Calculated properties

Q: What does HSE06 with spin-orbit coupling give for half-Heusler ScNiSb (F-43m)?
A: The bandgap calculated using HSE06 with SOC is 0.35 eV, the spin-orbit split-off energy ΔSO (HSE06) is 0.155 eV, the VB-edge spin splitting Δv from HSE06 is 0.000 meV, the conduction-band-edge spin splitting calculated with HSE06 is 3 meV, the Rashba parameter at the conduction band minimum (HSE06) is 0.17 eV Å and the fraction of the CBM spin texture along a single axis (HSE06) is 50 %.
Experiment gives it a band gap of 0.38 eV (Arrhenius fit of resistivity).

Q: What does HSE06 with spin-orbit coupling give for Tl2ThCl6 (C2/c)?
A: The bandgap calculated using HSE06 with SOC is 4.66 eV, the VB-edge spin splitting Δv from HSE06 is 0.000 meV, the HSE06 Rashba coefficient αR at the VBM is 0.00 eV Å, the conduction-band-edge spin splitting calculated with HSE06 is 0.000 meV, the Rashba parameter at the conduction band minimum (HSE06) is 0.00 eV Å and the valley splitting energy at the top of the valence band with the HSE06 hybrid functional is 0.000 meV.

Q: What does HSE06 with spin-orbit coupling give for zinc-blende CdTe (F-43m, no. 216)?
A: The bandgap calculated using HSE06 with SOC is 1.28 eV, the spin-orbit split-off energy ΔSO (HSE06) is 0.945 eV, the VB-edge spin splitting Δv from HSE06 is 0.000 meV, the conduction-band-edge spin splitting calculated with HSE06 is 0.000 meV, the Rashba parameter at the conduction band minimum (HSE06) is 0.00 eV Å and the valley splitting energy at the top of the valence band with the HSE06 hybrid functional is 0.000 meV.
In experiments on it, the band gap is 1.5 eV (bulk).

Task: estimate the HSE06 with spin-orbit coupling result for MgAl2Te4 (I-4).
Answer: bandgap calculated using HSE06 with SOC 2.65 eV, VB-edge spin splitting Δv from HSE06 17 meV, HSE06 Rashba coefficient αR at the VBM 0.06 eV Å, conduction-band-edge spin splitting calculated with HSE06 0.000 meV, valley splitting energy at the top of the valence band with the HSE06 hybrid functional 0.000 meV and offset of the smallest direct gap above the band gap from the HSE06 hybrid functional with spin-orbit interaction 0.01 eV

Q: What does HSE06 with spin-orbit coupling give for Ag2TeS3 (Cc)?
A: The bandgap calculated using HSE06 with SOC is 2.29 eV, the VB-edge spin splitting Δv from HSE06 is 6 meV, the HSE06 Rashba coefficient αR at the VBM is 0.07 eV Å, the single-axis spin fraction at the valence band edge in HSE06 is 54 %, the HSE06-calculated overall uniaxial share of spin polarisation at the valence band edge is 53 % and the conduction-band-edge spin splitting calculated with HSE06 is 45 meV.

Q: What does HSE06 with spin-orbit coupling give for PtRbCs (Pnma, no. 62)?
A: The bandgap calculated using HSE06 with SOC is 2.04 eV, the VB-edge spin splitting Δv from HSE06 is 0.000 meV, the HSE06 Rashba coefficient αR at the VBM is 0.00 eV Å, the conduction-band-edge spin splitting calculated with HSE06 is 0.000 meV, the Rashba parameter at the conduction band minimum (HSE06) is 0.00 eV Å and the valley splitting energy at the top of the valence band with the HSE06 hybrid functional is 0.000 meV.

Q: What does HSE06 with spin-orbit coupling give for Pb2SeS (R-3m, no. 166)?
A: The bandgap calculated using HSE06 with SOC is 0.22 eV, the VB-edge spin splitting Δv from HSE06 is 0.000 meV, the HSE06 Rashba coefficient αR at the VBM is 0.00 eV Å, the conduction-band-edge spin splitting calculated with HSE06 is 0.000 meV, the Rashba parameter at the conduction band minimum (HSE06) is 0.00 eV Å and the valley splitting energy at the top of the valence band with the HSE06 hybrid functional is 0.000 meV.
Experiment gives PbS0.5Se0.5 (alloy, Fm-3m) a band gap of 0.33 eV (300 K).